When OsReFe2O8 [P2_1/m, monoclinic] is calculated with PBE+U, the magnetization M is 0.70 μ_B/atom.

We ran PBEsol on calcium carbodiimide [R-3m, rhombohedral] and found that its direction-averaged hole mass m_h (harmonic mean) is 0.859 m0.

When PbSrGe2O6 [P4/mmm, tetragonal] (uniaxial strain ε = +2.25% along [001]) is calculated with PBEsol, the lattice parameter a is 5.368 angstrom, the c-axis length is 3.910 angstrom, the mass density is 7.899 g/cm3, the avg. NN distance r_NN is 2.067 angstrom, the minimum first-shell distance around Sr is 2.684 angstrom and the longest Sr–neighbour distance in the first coordination sphere is 2.705 angstrom.

We ran r2SCAN+SOC on Sn4Cu3Pt [P2/m, monoclinic] ((010)-plane biaxial strain: +2%) and found that its DOS within ~0.2 eV of E_F is 0.353 states/eV per atom.

When Bi8Pd4Gd3 [Pbam, orthorhombic] is calculated with PBE+U, the magnetization M is 0.47 μ_B/atom.

When Ni4Pt3 [Cm, monoclinic] (non-spin-polarized) is calculated with LDA (VWN) (remark: doubtful: it includes the strain energy of another functional's geometry), the energy with respect to the ferromagnetically initialized state is 11.41 meV per Ni atom.

When cubic perovskite strontium cobaltate [Pm-3m, cubic] ((001)-plane biaxial strain: -0.8%) is calculated with PBE, the mass density is 5.773 g/cm3, the avg. NN distance r_NN is 2.065 angstrom, the minimum first-shell distance around Sr is 2.688 angstrom, the longest Sr–neighbour distance in the first coordination sphere is 2.713 angstrom and the strain component in the direction normal to (001) is 1.085 %. Experiment gives unstrained SrCoO3 (perovskite, Pm-3m) a density of 5.605 g/cm³ (from unit-cell volume).

When TaPtS4 [P2/m] (at 1.5 GPa) is calculated with PBE+D3(BJ), the DOS within ~0.2 eV of E_F is 0.565 states/eV per atom.

When palladium is calculated with PBEsol, the elastic stiffness c44 is 77.16 GPa, the Poisson's ratio ν_H in the Hill approximation is 0.379, the polycrystalline longitudinal sound velocity is 4.777 km/s, the transverse elastic wave velocity in the polycrystal is 2.108 km/s and the Debye characteristic temperature from elastic data is 290.2 K. Measurements on Pd (Fm-3m) find a C44 of 71.2 GPa (0 K, low-temperature limit), a Poisson's ratio of 0.39 (fcc, 298 K, annealed), a longitudinal speed of sound of 4.68 km/s, a transverse speed of sound of 2.005 km/s (cubic, 0 K) and a Debye temperature of 273 K (bulk value, not surface).

When lanthanum scandium oxide [R-3c, rhombohedral] (at a pressure of 2 GPa) is calculated with PBEsol, the direction-averaged hole mass m_h (harmonic mean) is 0.815 m0.

When TiOHCl [Pmm2] (-0.8% biaxial strain in the (001) plane) is calculated with LDA (remark: doubtful), the volume per atom is 11.0 Å³ per atom.

We ran HSE06@PBE on LiBiI4 [Imma] (+0.5% biaxial strain in the (001) plane) and found that its calculated electronic band gap is 2.32 eV.

When Ni9PtFeMn [Amm2, orthorhombic] is calculated with PBEsol, the longest Pt–neighbour distance in the first coordination sphere is 2.553 angstrom.

We ran HSE06@PBE on ordered Ga0.75Al0.25N [P3m1, trigonal] (uniaxial strain ε = -1.5% along [0001]) and found that its calculated minimum direct band gap is 3.534 eV. In experiments on Ga0.75Al0.25N (alloy, P63mc), the band gap is 3.95 eV (film, 106 nm, 300 K, spectroscopic ellipsometry).

We ran PBE on a sheet of BiSbS3 (-1.6% biaxial strain in its plane) and found that its avg. NN distance r_NN is 2.741 angstrom, its height difference Δz between the highest and lowest atoms is 6.691 angstrom, its minimum first-shell distance around Bi is 2.724 angstrom and its longest Bi–neighbour distance in the first coordination sphere is 2.978 angstrom.

When K4ZnP2 [R-3m] is calculated with PET-OMat-S (machine-learned potential), the formation energy per atom is -0.42 eV atom⁻¹.

When LiInOTe [Pmm2] (+0.8% biaxial strain in the (001) plane) is calculated with PBE, the calculated electronic band gap is 0.00 eV.

We ran PBEsol on rock-salt hafnium(III) nitride [Fm-3m, cubic] and found that its DOS within ~0.2 eV of E_F is 0.301 states/eV per atom, its average band velocity magnitude at E_F is 10.95 10⁵ m/s, its polycrystalline shear modulus in the Voigt-Reuss-Hill approximation is 173.0 GPa, its Young's modulus (Voigt–Reuss–Hill average) is 433.8 GPa, its elastic stiffness c11 is 655.1 GPa and its elastic stiffness c12 is 112.9 GPa. In the lab, it shows a shear modulus of 202 GPa (cubic), a Young's modulus of 420 GPa (ceramic, 298 K, 5% porosity), a C11 of 679 GPa (rock salt) and a C12 of 119 GPa (rock salt).

When aluminium nitride [P6_3/mmc, hexagonal] (starting prototype: NiAs) is calculated with r2SCAN, the calculated electronic band gap is 5.64 eV. Experimentally, AlN (phase not stated) has a band gap of 6.2 eV (extrapolated to 0 K, Varshni fit).

We ran MACE-MPA-0 (machine-learned potential) on ZnS [P63mc] (+4.5% biaxial strain in the (0001) plane) and found that its volume per atom is 21.5 Å³ per atom. In experiments on unstrained ZnS (8-layer polytype, P63mc), the volume is 19.71 Å³/atom (diffraction).

When Hf2Ge [I4/mcm] is calculated with PBE, the volume per atom is 19.5 Å³ per atom.

We ran SCAN on ordered GeS0.5Se0.5 [C2/m, monoclinic] and found that its calculated electronic band gap is 0.00 eV. In experiments on GeS0.5Se0.5 (alloy, Pnma), the band gap is 1.38 eV (polarised absorption and photoreflectance).

When cubic Li3Bi [Fm-3m] is calculated with LDA, the min. optical phonon freq. at Γ (imag. as negative) is 170.0 cm^-1.

We ran PBE on MgTl2C2 [P-3m1] and found that its volume per atom is 17.6 Å³ per atom.

We ran PBEsol on lanthanum zirconium oxide pyrochlore (+1% axial strain along [111] at fixed cross-section) and found that its avg. NN distance r_NN is 2.163 angstrom, its minimum first-shell distance around La is 2.330 angstrom and its longest La–neighbour distance in the first coordination sphere is 2.638 angstrom.

When Pb2BiTaO6 [Fm-3m] is calculated with MACE-MPA-0 (machine-learned potential), the min. optical phonon freq. at Γ (imag. as negative) is -209.8 cm^-1.

When PbSnO2 [P4/nmm] (-0.8% biaxial strain in the (001) plane) is calculated with HSE06@PBE, the calculated minimum direct band gap is 2.615 eV.

When CdZnTe2 [R3m] is calculated with PBE, the mass density is 5.480 g/cm3, the avg. NN distance r_NN is 2.726 angstrom, the lattice parameter a is 4.518 angstrom, the c-axis length is 22.27 angstrom and the mean Cd-site bond distance (CN = 4) is 2.830 angstrom.

We ran AM05 on RuIrCo [P3m1] (+2% uniaxial strain along [11-20]) and found that its calculated electronic band gap is 0.00 eV.

When ZnFeO2 [C2/m, monoclinic] (lattice fixed to that of FeNiO2) is calculated with PBEsol, the highest spin magnetic moment among all atomic sites is 3.440 μB.

When PbSiO4 [F-43m, cubic] is calculated with SevenNet-0 (machine-learned potential), the polycrystalline shear modulus in the Voigt-Reuss-Hill approximation is 11.72 GPa, the Young's modulus (Voigt–Reuss–Hill average) is 32.92 GPa, the elastic stiffness c11 is 65.43 GPa, the elastic stiffness c12 is 53.19 GPa, the elastic stiffness c44 is 18.08 GPa and the Poisson's ratio ν_H in the Hill approximation is 0.404.

We ran EAM (force field) on NiCo4Cu5 [P4/mmm, tetragonal] (remark: doubtful: it relaxed to a cell whose proportions differ from the given one's by over 8%; without LO-TO splitting) and found that its highest Γ-point phonon frequency is 270 cm^-1.